MnP-type NiSi [#62], biaxially strained by -2% in the (010) plane by MACE-MPA-0 (machine-learned potential) → energy relative to the unstrained cell 3.595 meV/atom, mean in-plane stress, positive in tension -2.284 GPa
AuC12, two-dimensional crystal by DFT-PBEsol → density of states within about 0.2 eV of the Fermi level 0.097 states/eV per atom
orthorhombic Hf2O6Ti [#71], under 4 GPa by DFT-PBEsol → calculated band gap 1.70 eV
monoclinic Hg3Mg3S4Se2 [#8] by SevenNet-l3i5 (machine-learned potential) → lowest optical phonon at the zone centre (negative if imaginary) 23.05 cm⁻¹
1T-Se2Ti [#164], biaxially strained by +1% in the (0001) plane by rev-vdW-DF2 → volume 21.7 Å³ per atom [measured: unstrained Se2Ti (P-3m1): volume 21.60 Å³/atom (diffraction)]
Zn2Hg2Se3Te [Pm], -1.2% uniaxial strain along [100] by Stillinger-Weber (force field) → energy relative to the unstrained cell 0.845 meV/atom, uniaxial stress, positive in tension -0.846 GPa
rhombohedral HgPbS2 [#166] by DFT-PBEsol → density 8.562 g/cm³, mean distance to the nearest neighbour 2.803 Å, lattice constant a 4.047 Å, lattice constant c 19.35 Å, mean distance from the Hg site to its 6 nearest neighbours 2.764 Å
orthorhombic Al5Ta3 [#47] by DFT-PBE → formation energy -0.22 eV per atom
rhombohedral CGeSn2 [#160], biaxially strained by +1.5% in the (0001) plane by revPBE → density of states within about 0.2 eV of the Fermi level 0.167 states/eV per atom
MgCdZn2O4 [P1], P1 order with 73% unlike pairs by HSE06@PBE → calculated band gap 2.45 eV
Cd6Se5Te [R3] by DFT (LDA) → lattice constant a 7.454 Å, lattice constant c 21.12 Å, density 5.866 g/cm³, mean distance to the nearest neighbour 2.621 Å, shortest distance from Se to its first shell of neighbours 2.599 Å, longest distance from Se to its first shell of neighbours 2.640 Å
monoclinic Al2B3N3P2 [#8] by DFT (r2SCAN) → shortest distance from Al to its first shell of neighbours 1.875 Å, longest distance from Al to its first shell of neighbours 1.904 Å